DFT results

HSE06 run on BaSnGePN5 in P212121 finished: computed band gap = 3.02 eV
HSE06+D3 run on Pd3P4S2 in P21/c finished: computed band gap = 1.64 eV
r²SCAN run on ruthenium monosilicide in P-6m2, no spin finished: computed band gap = 0.00 eV; vs expt.: RuSi (P213): band gap 0.31 eV (activated resistivity)
rev-vdW-DF2 run on Sb2Te in P-3m1 finished: computed band gap = 0.00 eV
r2SCANh run on Na2BiTi2NbO3F12 in Cc finished: computed band gap = 5.07 eV
HSE06 run on Pt2GeP2S in Pca21 finished: computed band gap = 1.32 eV
HSE06 run on Ba3Pb2Be4Ti4O17 in C2 finished: computed band gap = 3.58 eV
PBEsol run on Ti2MoGeC in Cmcm finished: computed band gap = 0.00 eV
HSE06 run on Mg2HgTe3 in I-4m2 finished: computed band gap = 1.81 eV
r2SCANh run on Sc2WO6 in P2/c finished: computed band gap = 4.47 eV
r2SCANh run on Bi6ThO12 in P1 finished: computed band gap = 2.61 eV
HSE06 run on Cu2CdGeTe2S2 in C2 finished: computed band gap = 1.04 eV
r2SCANh run on La2Bi4O9 in C2 finished: computed band gap = 2.59 eV
HSE06 run on K2CuAl3Te6 in C2/c finished: computed band gap = 2.69 eV
DD-RSH-CAM with spin-orbit coupling run on HgSiN2 in I-42d finished: computed band gap = 1.88 eV
HSE06 run on chalcopyrite CdSiSb2 finished: computed band gap = 0.94 eV
r2SCAN+rVV10 run on BaAg5 in P6/mmm finished: computed band gap = 0.00 eV
HSE06 run on NaAlTe2 in C2/c finished: computed band gap = 2.45 eV
r²SCAN run on TiO2 in C2/m finished: computed band gap = 3.35 eV; vs expt.: TiO2 (phase not stated): band gap 3.2 eV
HSE06 run on ScGa3O3N2 in P63/mmc finished: computed band gap = 3.85 eV
G0W0 with spin-orbit coupling run on Ga2GeSe in P-4m2 finished: computed band gap = 0.71 eV
r²SCAN run on Ga12O17(OH) in Cm finished: computed band gap = 0.00 eV
HSE06 run on Ca2AuP in P21/m finished: computed band gap = 0.84 eV
HSE06 run on cuprous sulfide in P43212 finished: computed band gap = 1.74 eV; vs expt.: Cu2S (phase not stated): band gap 1.16 eV
HSE06 run on Rb2Hg3Se2S2 in Pbcn finished: computed band gap = 2.40 eV
HSE06 run on ScIn(PO4)2 in I-4m2 finished: computed band gap = 5.96 eV
r²SCAN run on Ca3Mg2Cu2Sb4 in P-3m1 finished: computed band gap = 0.35 eV
r²SCAN run on SrNiH3 in Pm-3m finished: computed band gap = 0.00 eV
HSE06 run on rock-salt zinc sulphide finished: computed band gap = 0.73 eV; vs expt.: ZnS (phase not stated): band gap 3.7 eV (bulk)
HSE06 run on AlSiP3 in Pnma finished: computed band gap = 0.62 eV
r2SCAN+D4 run on AuSb4Te7 in P-3m1 finished: computed band gap = 0.00 eV
r2SCAN+rVV10 run on antimony telluroiodide in C2/m finished: computed band gap = 0.92 eV; vs expt.: SbTeI (phase not stated): optical gap 1.28 eV (in the basal plane, E perpendicular to c)